DFT results

Compound; Space group; Case; Functional; Remark; Result; measured
diarsenic triselenide; #12; -; PBE+D3(BJ); -; "a 13.21 Å; lattice parameter b 3.746 Å; c-axis length 9.258 Å; crystallographic density D_x 5.640 g/cm3; average distance from each atom to its closest neighbor 2.537 Å; angle β between the conventional lattice vectors a and c 96.07 deg"; "a = 13.37, b = 3.73, c = 9.31 Å (powder, diffraction, on the paper's own axes); As2Se3 (amorphous, glass): density = 4.64 g/cm³"
B20 PtGa; -; (001) surface plane, 9.9 Å thin film; MACE-MPA-0 (machine-learned potential); -; specific surface energy 0.90 J m⁻²; -
HfNbO₄; #14; (001) surface plane, 5.3 Å thin film; LDA; doubtful: it includes the strain energy of another functional's geometry; specific surface energy 1.39 J m⁻²; -
SnGe2Te3; Cm; (010) surface, 4.2 Å film; PBE; -; IP 4.35 eV; -
C15 HfNi₂; #227; Pt_Ni, 1 in every 16 substituted; rSCAN; doubtful: it includes the strain energy of another functional's geometry; substitutional energy -0.95 eV; -
monoclinic NaOH; P21/m; (010) surface, 8.4 Å film; PBE+D3; -; computed minimum direct band gap 2.960 eV; -
WMoCuAl₅; #123; neutral Cu_W, 32-atom supercell, elemental reference states; PBE; doubtful: it includes the strain energy of another functional's geometry; energy of formation 0.64 eV; -
ordered In₀.₅Al₀.₅Sb; #5; -; PBEsol; -; "a 6.342 Å; lattice parameter b 6.329 Å; c-axis length 6.345 Å; crystallographic density D_x 5.025 g/cm3; average distance from each atom to its closest neighbor 2.716 Å; mean separation ⟨d⟩ between aluminum and its 4 closest neighbors 2.687 Å"; -
RhCuAl₄; #97; neutral Va_Rh, cell size N_atoms = 24; PBE; -; "mean outward displacement of first-shell atoms from the defect site -0.051 Å; maximum host-atom displacement Δr_max 0.138 Å"; -
InAlPSb; #156; (112̄0) surface plane, 6.5 Å thin film; r2SCAN; doubtful: it includes the strain energy of another functional's geometry; specific surface energy 0.61 J m⁻²; -
IrPdSi₂; #31; -; PBEsol; -; volume 14.3 A^3/atom; -
L11 PtCu; -; (112̄0) surface plane, 8.2 Å thin film; PBE; -; "average distance from each atom to its closest neighbor 2.611 Å; z_max − z_min of the slab's atomic positions 6.686 Å; shortest interatomic contact 2.587 Å"; -
W₆Mo; #148; (112̄0) surface plane, 11.9 Å thin film; PBE; -; density of states N(E) averaged over approximately E_F ± 0.2 eV 0.681 states/eV per atom; -
GaAl₂As₃; -; thin (010)-oriented layer, ~12 Å thick ({110} of the parent cubic lattice), outermost As replaced by Sb; revPBE; -; electron affinity χ 3.82 eV; -
In4O3Te3; Cm; (010) surface, 8.3 Å film; PBEsol; -; computed electronic band gap 0.80 eV; -
Co₃NiSi₄; #4; -; PBE; -; volume 11.0 A^3/atom; -